Calculated properties

PET-OMAD-S (machine-learned potential) predicts that Ge$_9$C$_5$ (R3m) has a formation energy from the elements of 0.43 eV atom⁻¹.

DFT (PBEsol) predicts that TaRu4Al3 (Pmmm) has a θ$_D$^el of 471.7 K.

DFT-LDA predicts that Ti$_4$ZrS$_5$Se$_5$ (P3m1) has an average DOS within approximately ±0.4 eV of the Fermi level of 0.356 states/eV per atom.

WC gives Cs$_2$Sn$_2$Cl$_5$I (Amm2) (remark: doubtful: it includes the strain energy of another functional's geometry) a formation energy from the elements of -1.41 eV atom⁻¹.

HSE06 hybrid DFT gives V$_5$Os intermetallic (Cmmm) a calculated energy band gap of 0.00 eV.

HSE06 hybrid DFT predicts that Zn$_4$OTe$_3$ (P$\bar{4}$3m) has a lowest zone-centre optic mode frequency (negative when imaginary) of 64.33 cm^-1.

r2SCAN meta-GGA gives InAl$_3$As$_2$Sb$_2$ (R3m) (ε$_{biax}$ = +3% in the (0001) plane, all other strains zero) a strain-induced change in total energy of 21.13 meV atom⁻¹ and a direction-averaged in-plane stress σ$_{ip}$ (positive for tension) of 3.833 GPa.

vdW-DF3-opt1 gives pyrite-type SiO$_2$ (remark: without LO-TO splitting) a highest Γ-point phonon frequency of 804 cm^-1. When SiO2 (P42/mnm) is measured, the highest zone-centre phonon is 966.2 cm⁻¹ (Raman).

r2SCAN meta-GGA predicts that Zr$_2$AuGa intermetallic (I4/mmm) has a formation energy from the elements of -0.56 eV atom⁻¹.

DFT (PBEsol) predicts that Ni$_5$GeSn (P4/mmm) has an average DOS within approximately ±0.2 eV of the Fermi level of 0.511 states/eV per atom, a G$_{VRH}$ of 65.33 GPa, a Hill Young's modulus E$_H$ of 173.8 GPa, a C$_{11}$ of 215.2 GPa, a C$_{12}$ of 130.6 GPa and a C$_{13}$ of 155.0 GPa.

HSE12s predicts that PtAl$_4$Ga intermetallic (P4/mmm) has a mean atomic volume of 17.7 Å³ per atom.

DFT (PBEsol) predicts that Sn$_3$Pb$_2$Si$_3$ (tin lead silicide) (P3m1) (under biaxial strain of +1% in the (10$\bar{1}$0) plane) (remark: doubtful: the k-mesh, or the interpolation on it, may be too coarse; without LO-TO splitting) has a highest Γ-point phonon frequency of 310 cm^-1.

DFT (PBEsol) predicts that Zr$_3$TiN$_4$ (zirconium titanium nitride) (Pmm2) has a mean atomic volume of 11.2 Å³ per atom.

HSE06 hybrid DFT gives InGa$_2$Al$_2$As$_5$ (indium gallium aluminum arsenide) (I$\bar{4}$m2) a calculated energy band gap of 1.42 eV.

DFT (PBEsol) gives YbNi$_4$Zn intermetallic (F$\bar{4}$3m) (remark: doubtful) a magnetic moment of 0.08 μB/atom.

HSE03 gives ZrTa3C4 (Cmmm) a mean atomic volume of 11.4 Å³ per atom.

OFR2 predicts that Nb$_3$VO$_{10}$ (niobium vanadium oxide) (Pm) has a directionally averaged hole effective mass (harmonic mean) of 2.143 m₀.

WC gives ZnAlPSe (R3m) a formation energy from the elements of -0.63 eV atom⁻¹.

HSE06 hybrid DFT predicts that SrMgO$_2$ (strontium magnesium oxide) (P4/nmm) (constrained to the BaMgO$_2$ lattice) has a mean nearest-neighbour distance of 2.171 Å and an average distance from the Sr site to its 14 nearest neighbors of 3.105 Å.

DFT (PBEsol) gives La$_2$W$_4$SiGe$_3$C$_2$ (I4mm) (uniaxial strain ε = -1.6% along [110]) a lowest zone-centre optic mode frequency (negative when imaginary) of 88.82 cm^-1.

HSE06 hybrid DFT gives SrS$_3$ (strontium sulfide) (Aea2) (constrained to the BaS$_3$ lattice) a calculated minimum direct band gap of 2.299 eV.

DFT (PBEsol) predicts that NaCuC$_2$ (sodium copper carbide) (P4/mmm) (under biaxial strain of +1% in the (110) plane) (remark: doubtful) has a one-third of the trace of the high-frequency dielectric tensor of 4.771 and an isotropically averaged refractive index n(λ → ∞) of 2.184.

HSE06 hybrid DFT predicts that CuSbTe$_2$ (Pnma) (remark: doubtful: it includes the strain energy of another functional's geometry) has a formation energy from the elements of -0.15 eV atom⁻¹.

r2SCAN meta-GGA gives Ac2Lu2Te5S (Cm) (-2.4% biaxial strain in the (010) plane, other dimensions held) (remark: without LO-TO splitting) a highest Γ-point phonon frequency of 223 cm^-1.

DFT-LDA gives MoSi$_2$ (molybdenum silicide) (Cmcm) a mean atomic volume of 13.3 Å³ per atom. In experiments on MoSi2 (I4/mmm), the volume is 13.42 Å³/atom (diffraction).

r²SCAN+D3(BJ) gives LuInO$_3$ (lutetium indium oxide) (P2$_1$/m) a mean atomic volume of 14.8 Å³ per atom.

r2SCAN meta-GGA gives LiClF$_2$ (R$\bar{3}$m) a theoretical density of 2.480 g/cc, a mean nearest-neighbour distance of 1.951 Å, a unit cell dimension a of 3.323 Å and an average distance from the Li site to its 6 nearest neighbors of 2.129 Å.

HSE06 hybrid DFT gives Zn2Sb2O7 (C2/m) a lowest zone-centre optic mode frequency (negative when imaginary) of 67.86 cm^-1.

r²SCAN+SOC predicts that Rb2Mg2H4ClF (I4/mmm) has a formation energy from the elements of -1.11 eV atom⁻¹.

GFN1-xTB (tight binding) gives Td-WSe$_2$ (remark: doubtful: it relaxed to a cell whose proportions differ from the given one's by over 8%) a relative energy vs. the 2H polytype of 3.79 meV atom⁻¹.

r2SCAN meta-GGA predicts that SrCa$_3$Cl$_8$ (strontium calcium chloride) (Pm$\bar{3}$m) has a theoretical density of 2.622 g/cc, a mean nearest-neighbour distance of 2.924 Å, a unit cell dimension a of 6.777 Å, a mean Sr–neighbor distance (8 nearest neighbors) of 2.983 Å and a mean Ca–neighbor distance (8 nearest neighbors) of 2.919 Å.

r2SCAN meta-GGA predicts that CdSiP2 (I-42d) has a calculated minimum direct band gap of 1.604 eV. Experimentally, it has a smallest direct gap of 2.71 eV (chalcopyrite, 90 K, thermoreflectance).